Calculated properties

crystal; space group; system; theory; remark; result; lab value
Sc2Se3; Pnma; (010)-oriented surface, film thickness 3.8 Å; PBE; -; "mean NN distance 2.593 Å; slab thickness between the outermost nuclei 3.056 Å; shortest nearest-neighbor distance 2.568 Å"; -
NaC; I41/acd; (110) surface, 4.7 Å film; PBE0@PBE; -; valence band maximum below the vacuum level 6.0 eV; -
TaNbC2; P-6m2; neutral Ta vacancy, 36-atom cell; PBEsol; -; "average displacement of first-nearest-neighbor atoms away from the defect site 0.183 Å; largest atomic shift in the host crystal 0.201 Å"; -
rock-salt YbTe; -; (001)-oriented surface, film thickness 15.6 Å; MACE-MPA-0 (machine-learned potential); -; E_surf 0.4 J/m^2; -
Al6C3N2; R-3m; sulfur atom occupying a nitrogen lattice site (SN), 1-in-6 replacement; HSE06; -; calculated highest occupied to lowest unoccupied eigenvalue gap 0.000 eV; -
Hf2TiC3; I4/mmm; B substituting for C (next to 5 Hf and 1 Ti), 1 in 15; PBEsol; -; substitutional energy 1.2 eV; -
AuSn4; C2/c; neutral oxygen in an interstitial position (O_i), supercell of 30 atoms, under gold-rich conditions; SCAN; doubtful: it includes the strain energy of another functional's geometry; defect formation enthalpy ΔHf -2.1 eV; -
Nb6Fe7; R-3m; -; r2SCAN; -; magnetization M 1.1 μB/atom; -
InAlP2; P-4m2; silicon atom occupying an aluminum lattice site (SiAl), 1-in-8 replacement; PBE+D3(BJ); doubtful; "net spin magnetisation per cell 0.000 μ_B; maximum atom-resolved spin moment 0.000 μ_B"; -
body-centered cubic K; -; (110)-oriented surface, film thickness 14.9 Å; r2SCAN; doubtful: it includes the strain energy of another functional's geometry; E_surf 0.1 J/m^2; K (bcc, Im-3m): mean surface energy = 0.149 J/m²
FeSi-type ZrSb; -; (001)-oriented surface, film thickness 8.4 Å; BLYP; -; calculated bandgap energy 0.0 eV; -
InAlPAs; R3m; Sn substituting for In, 1 in 7; PBE+U; -; "calculated width of the largest electronic gap close to EF 1.048 eV; calculated highest occupied to lowest unoccupied eigenvalue gap 0.000 eV"; -
ScGaAl2O6; R3; neutral Al-on-Ga antisite, 40-atom cell, from the pure elements; PET-OMat-S (machine-learned potential); -; defect formation enthalpy ΔHf -3.0 eV; -
PbCdSe2; R-3m; (11-20)-oriented surface, film thickness 6.2 Å; HSE06@PBE; -; valence band maximum below the vacuum level 5.0 eV; -
WGeSi; P4/nmm; nickel atom occupying a silicon lattice site (NiSi), 1-in-8 replacement; PBEsol; -; density of states N(E) averaged over approximately EF ± 0.4 eV 0.353 states/eV per atom; -
Janus SnSSe; P3m1; bromine atom occupying a sulfur lattice site (BrS), 1-in-9 replacement; r2SCAN+D3(BJ); -; "calculated width of the largest electronic gap close to EF 1.247 eV; calculated highest occupied to lowest unoccupied eigenvalue gap 0.000 eV"; SnSSe (alloy, P-3m1): band gap = 1.59 eV (nanostructure, diffuse reflectance)
InAlO3; C2/m; -; SevenNet-0+D3(BJ) (machine-learned potential); -; compression modulus 145 GPa; -
TaNb2C3; Immm; (001)-oriented surface, film thickness 9.5 Å; PBE; -; WF 3.8 eV; -
Y2HfSiO7; Cm; (010)-oriented surface, film thickness 4.6 Å; PBE; doubtful: it includes the strain energy of another functional's geometry; E_surf 1.2 J/m^2; -
In2Ga3P5; Cm; -; PBE; -; "a-axis lattice constant 6.950 Å; b 20.16 Å; lattice parameter c 4.010 Å"; -
ZrGa2; Cmmm; -; PET-OMat-S (machine-learned potential); -; E_form -0.6 eV/atom; -
Al2PAs; R3m; (11-20)-oriented surface, film thickness 5.9 Å; HSE03; -; valence band maximum below the vacuum level 5.8 eV; -
Si2N2O; Cmc21; (110) surface, 4.7 Å film; HSE06@PBE; -; calculated bandgap energy 4.9 eV; -
TaMoSe4; P-6m2; neutral Mo-on-Ta antisite, 24-atom cell, from the pure elements; PBE+D3(BJ); -; defect formation enthalpy ΔHf 0.3 eV; -
Al3Ga3As2P4; Cm; -; GFN1-xTB (tight binding); -; "G_VRH 34.77 GPa; Hill Young's modulus EH 88.03 GPa; highest Γ-point phonon frequency of the simulation cell 395.0 cm^-1; mixing enthalpy with respect to Cm AlGaAs2 and Cm AlGaP2 -19.94 meV atom⁻¹"; -
Be2CdZnSe4; Cm; -; PBEsol; -; E_form -0.7 eV/atom; -
CdHg3I5Br3; Pmm2; -; PBE+D3(BJ); -; average distance from Br to its 2 nearest neighbors 2.690 Å; -
TeSe3; Im-3m; -; LAK; -; density of states N(E) averaged over approximately EF ± 0.4 eV 0.518 states/eV per atom; -
InAlSeTe; P3m1; free-standing 2D crystal, 1-layer-thick film; PBE0@PBE; -; calculated bandgap energy 3.4 eV; -
IrGe; Pnma; (001)-oriented surface, film thickness 12.5 Å; PBEsol; -; calculated bandgap energy 0.0 eV; bulk IrGe (B13, MnP type, Pnma): band gap = 0 eV (a metal, no gap)
AgSbTe2; R-3m; -; r2SCAN; doubtful: it includes the strain energy of another functional's geometry; E_form -0.1 eV/atom; AgSbTe2 (Fm-3m): formation enthalpy = -44.5 kJ/mol (298 K, EMF)
BaYbPBr; R3m; -; SevenNet-l3i5+D3(BJ) (machine-learned potential); -; atomic volume 30 Å3/atom; -